| crystal | space group | method | heat of formation [eV per atom] | measured |
|---|---|---|---|---|
| HgSbP | C2 | r2SCAN+rVV10 | 0.08 | - |
| WC-type TaN | - | r²SCAN | -1.34 | TaN (phase not stated): formation enthalpy = -58.2 kcal/mol (298 K) |
| Ti2MnCo5B2 | P4/mbm | r²SCAN | -0.46 | - |
| Al2SnO4 | Ama2 | r²SCAN | -2.68 | - |
| Ca(SH)2 | P-3m1 | r²SCAN | -1.04 | - |
| Ti4ZnGa5 | P4/m | r²SCAN | -0.48 | - |
| vacancy-ordered double perovskite Cs2WCl6 | - | r²SCAN | -1.71 | formation enthalpy = -1446 kJ/mol (298 K, combustion calorimetry) |
| KCuPO4·H2O | P21/c | r2SCAN+U | -1.80 | - |
| α-GaO(OH) | - | r²SCAN | -1.72 | formation enthalpy = -705.1 kJ/mol (powder, from solubility measurements and heat-capacity entropy) |
| Fe7SnN2 | P4/mmm | r²SCAN | 0.02 | - |
| K3CoI5 | Pnma | r2SCAN+U+rVV10 | -1.21 | - |
| AgMgGaSe3 | Cm | r2SCAN+rVV10 | -0.80 | - |
| Ag3PO4 | P-43n | r²SCAN | -1.22 | formation enthalpy = -1005 kJ/mol (298 K) |
| perovskite KVF3 | Pm-3m | r2SCAN+U | -3.07 | - |
| Ca6VO8 | Fm-3m | r²SCAN | -3.12 | - |
| BaCaPb | Pnma | r²SCAN | -0.79 | - |
| LuMn2Ga2C | P4/mmm | r²SCAN | -0.36 | - |
| MgZr2Ag | P4/mmm | r²SCAN | 0.03 | - |
| SrCu2GeS4 | I-42m | r²SCAN | -0.90 | - |
| CaNi4B4 | P42/n | r²SCAN | -0.35 | - |
| Ca3AlSb3 | Pnma | r²SCAN | -1.02 | - |
| MnCoGa | P3m1 | r²SCAN | -0.18 | - |
| Sr3B2S6 | C2/c | r2SCAN+rVV10 | -1.63 | - |
| Li2Ta3N5 | C2/m | r²SCAN | -1.30 | - |